Calculated properties

| formula | space group | system | theory | remark | result | observed |
|---|---|---|---|---|---|---|
| Ag5 Pd3 | P2/m, monoclinic | - | DFT-PBEsol | without LO-TO splitting | highest Γ-point phonon frequency 201 cm-1 | - |
| C10H6F2N4 | P-1 | - | BEEF-vdW | - | cell volume per atom 11.2 Å^3/atom | volume = 10.78 Å³/atom (293 K, diffraction) |
| Nb1 Si4 Ti2 V1 | Pmmm, orthorhombic | under biaxial strain of -4.5% in the (010) plane | DFT-PBEsol | - | density of states N(E) averaged over approximately EF ± 0.2 eV 0.444 states/eV per atom; strain energy 73.20 meV/atom; average of the two in-plane principal stresses (tension taken as positive) -20.27 GPa | - |
| Mo1 N1 | P6_3/mmc, hexagonal | under biaxial strain of -1% in the (11-20) plane | DFT-HSE06 | - | calculated Eg 0.00 eV | unstrained Mo1 N1 (phase not stated): band gap = 0 eV (a metal, no gap) |
| Pb5 S2 Se4 Sn1 | C2/m, monoclinic | - | MS-PBEl | - | calculated Eg (direct) 0.236 eV | - |
| Br2 H2 Se2 Ti1 Zr1 | R3m, rhombohedral | under biaxial strain of -1.5% in the (0001) plane | DFT (LDA) | - | calculated Eg (direct) 1.342 eV | - |
| C2 Cl4 N3 P1 | Cmcm, orthorhombic | under biaxial strain of -0.5% in the (001) plane | r²SCAN+D3(BJ) | - | cell volume per atom 19.1 Å^3/atom | - |
| Ag2 S2 Sr1 | C2/c, monoclinic | - | SevenNet-l3i5 (machine-learned potential) | - | ΔHf -0.87 eV/atom | - |